{"compound": "Sb4STe5", "space_group": "Pm", "method": "PBEsol+D3", "calculated widest gap near the Fermi level [eV]": 0.293, "calculated gap between filled and empty levels [eV]": 0.293}
{"compound": "anatase titanium dioxide", "system": "Pd at the Ti position (PdTi), doped with 25% palladium", "method": "GFN1-xTB (tight binding)", "calculated widest gap near the Fermi level [eV]": 1.360, "calculated gap between filled and empty levels [eV]": 1.360, "measured": "undoped TiO2 (anatase, I41/amd): band gap 3.2 eV (bulk)"}
{"compound": "M-yttrium tantalate", "system": "La at the Y position (LaY), doped with 25% lanthanum", "method": "HSE", "calculated widest gap near the Fermi level [eV]": 5.786, "calculated gap between filled and empty levels [eV]": 5.786, "measured": "undoped YTaO4 (C2/c): optical gap 5.0 eV (single crystal, absorption edge from Tauc plots of polarized transmittance)"}
{"compound": "RbMnI3", "space_group": "P-1", "method": "MS-B86bl", "calculated widest gap near the Fermi level [eV]": 2.712, "calculated gap between filled and empty levels [eV]": 2.712}
{"compound": "orthorhombic Au1 La1 O1 S1", "space_group": "No. 67", "method": "HSE03", "calculated widest gap near the Fermi level [eV]": 1.452, "calculated gap between filled and empty levels [eV]": 1.452}
{"compound": "tetragonal Ba1 F5 Y1", "space_group": "No. 123", "system": "neutral Y vacancy (VY), supercell size: 28 atoms", "method": "TPSSh", "calculated widest gap near the Fermi level [eV]": 7.127, "calculated gap between filled and empty levels [eV]": 0.169, "net spin moment of the cell [μB]": 3, "largest spin moment on one atom [μB]": 0.367}
{"compound": "cubic cesium sodium yttrium chloride (Cs₂NaYCl₆)", "space_group": "No. 225", "system": "S at the Cl position (SCl), 1 out of 24", "method": "HISS", "remark": "doubtful: the run may have ended in a false, metastable or unconverged electronic or spin state", "calculated widest gap near the Fermi level [eV]": 4.747, "calculated gap between filled and empty levels [eV]": 0.000}
{"compound": "tetragonal Ag1 Ge1 In1 Se4", "space_group": "No. 82", "system": "neutral Ag vacancy (VAg), supercell size: 35 atoms", "method": "GGA-PBEsol", "calculated widest gap near the Fermi level [eV]": 0.863, "calculated gap between filled and empty levels [eV]": 0.000, "measured": "undoped Ag1 Ge1 In1 Se4 (tetragonal): band gap 1.58 eV"}
{"compound": "tetragonal Ag1 As2 In3 Te2", "space_group": "No. 115", "system": "Ga at the In position (GaIn) (next to 2 As and 2 Te), 1 out of 12", "method": "B1WC", "calculated widest gap near the Fermi level [eV]": 0.363, "calculated gap between filled and empty levels [eV]": 0.363}
{"compound": "P2WO8", "space_group": "C2/m", "method": "r2SCAN+rVV10", "calculated widest gap near the Fermi level [eV]": 2.534, "calculated gap between filled and empty levels [eV]": 2.534}
{"compound": "α-lithium antimonide", "system": "Hg at the Li position (HgLi) (9-fold site), doped with 16.7% mercury", "method": "r2SCAN+rVV10", "calculated widest gap near the Fermi level [eV]": 0.713, "calculated gap between filled and empty levels [eV]": 0.000, "measured": "undoped Li3Sb (α, Na3As type, P63/mmc): band gap 1.0 eV (thermal gap, approximate)"}
{"compound": "tetragonal strontium orthostannate (Sr₂SnO₄)", "space_group": "No. 138", "system": "Mo at the Sn position (MoSn), 1 out of 4", "method": "HSE", "calculated widest gap near the Fermi level [eV]": 1.936, "calculated gap between filled and empty levels [eV]": 1.780, "net spin moment of the cell [μB]": 2, "measured": "undoped Sr2SnO4 (Cmce): optical gap 4.6 eV (roughly, at an unstated temperature, by optical absorption)"}
{"compound": "monoclinic Br5 Li3 Tl2", "space_group": "No. 12", "system": "neutral Li vacancy (VLi) (4-fold site), supercell size: 30 atoms", "method": "r2SCAN+rVV10", "calculated widest gap near the Fermi level [eV]": 3.572, "calculated gap between filled and empty levels [eV]": 0.000}
{"compound": "Cu3Nb2O8", "space_group": "P-1", "system": "Ir substituting for Cu (site 1 of 2), 1 in 6", "method": "vdW-DF-cx", "remark": "not the ground state; doubtful: the moment doesn't fit the electron count, so bands are partly filled on this k-mesh", "calculated widest gap near the Fermi level [eV]": 0.922, "calculated gap between filled and empty levels [eV]": 0.000, "measured": "Cu3Nb2O8 (P-1): band gap 2.5 eV (film, 145 nm, 295 K, UV-vis absorption edge)"}
{"compound": "trigonal F6 Li1 Pd1 Rb1", "space_group": "No. 149", "system": "neutral H interstitial defect (Hᵢ), supercell size: 27 atoms", "method": "HSE12s", "calculated widest gap near the Fermi level [eV]": 3.642, "calculated gap between filled and empty levels [eV]": 3.642, "net spin moment of the cell [μB]": 1, "largest spin moment on one atom [μB]": 0.676}
{"compound": "triclinic Cd1 Mg2 O6 Sn3", "space_group": "No. 1", "system": "F at the O position (FO) (site 2 of 3), 1 out of 12", "method": "HSE06+D3(BJ)", "calculated widest gap near the Fermi level [eV]": 1.957, "calculated gap between filled and empty levels [eV]": 0.000}
{"compound": "tetragonal Al2 As7 In5", "space_group": "No. 119", "system": "neutral antisite In on the Al sublattice (InAl), supercell size: 28 atoms", "method": "HSE", "calculated widest gap near the Fermi level [eV]": 0.918, "calculated gap between filled and empty levels [eV]": 0.918}
{"compound": "monoclinic Cd3 Pb1 Se2 Te2", "space_group": "No. 8", "system": "Sb at the Se position (SbSe) (4-fold site), 1 out of 8", "method": "DD-RSH-CAM", "remark": "doubtful: a missing or small moment may come from starting with too little spin, or none", "calculated widest gap near the Fermi level [eV]": 0.660, "calculated gap between filled and empty levels [eV]": 0.000, "net spin moment of the cell [μB]": 0.000, "largest spin moment on one atom [μB]": 0.000}
{"compound": "Sr3Bi2S4Te2", "space_group": "R-3m", "system": "K substituting for Sr (site 2 of 2), 1 in 9", "method": "HSE06+D3(BJ)", "calculated widest gap near the Fermi level [eV]": 1.376, "calculated gap between filled and empty levels [eV]": 0.000}
{"compound": "orthorhombic Mg1 O2 Sn1", "space_group": "No. 42", "system": "neutral O vacancy (VO) (site 2 of 2), supercell size: 36 atoms", "method": "HSE", "calculated widest gap near the Fermi level [eV]": 1.998, "calculated gap between filled and empty levels [eV]": 1.998}
{"compound": "triclinic Si5 Sn1", "space_group": "No. 1", "system": "As at the Si position (AsSi) (site 8 of 10), 1 out of 30", "method": "HSE", "remark": "doubtful: the k-mesh, or the interpolation on it, may be too coarse", "calculated widest gap near the Fermi level [eV]": 0.505}
{"compound": "orthorhombic Cs2 P2 Ti1", "space_group": "No. 72", "system": "Nb at the Ti position (NbTi), 1 out of 6", "method": "r²SCAN", "remark": "doubtful", "calculated widest gap near the Fermi level [eV]": 0.293}
{"compound": "monoclinic indium tantalate", "system": "Nb at the In position (NbIn), 1 out of 4", "method": "GW (G0W0 from r2SCAN)", "calculated widest gap near the Fermi level [eV]": 3.398, "calculated gap between filled and empty levels [eV]": 1.346}
{"compound": "trigonal Cd2 Hg1 S6 Zn3", "space_group": "No. 156", "system": "neutral Li interstitial defect (Liᵢ), supercell size: 36 atoms", "method": "GGA-PBEsol", "calculated widest gap near the Fermi level [eV]": 0.912, "calculated gap between filled and empty levels [eV]": 0.000}